Calculated properties

formula, space group, case, method, result, measured
HfSn2S2Se4, -, 2D sheet, LDA, calculated largest gap near E_F 0.280 eV; calculated HOMO-LUMO gap 0.280 eV, -
InBi (indium bismuthide), "P4/nmm, no. 129", -, GGA-PBEsol, cell volume per atom 29 Å³/atom, volume 29.88 Å³/atom (diffraction)